Computed values

r²SCAN predicts that hcp Sc has a volume of 25 Å^3/atom. In the lab, it shows a volume of 25.00 Å³/atom (diffraction).
Boltzmann equation in r²SCAN gives Ba2BiInS5 in Cmc21 a fractional contribution of intermode tunnelling to κ_ph at room temperature from the phonon Boltzmann equation in r2SCAN of 12.35 %, a ratio of the largest to the smallest principal lattice thermal conductivity at room temperature calculated with r2SCAN of 2.88, a minimum over directions of the r2SCAN lattice thermal conductivity (LTC) at room temperature of 0.82 W/m·K, a mean fractional phonon linewidth ⟨Γ/ω⟩ at room temperature from r²SCAN of 3.4 % and a mean κ_lat at room temperature obtained by solving the phonon Boltzmann equation with r2SCAN force constants of 1.37 W/m·K.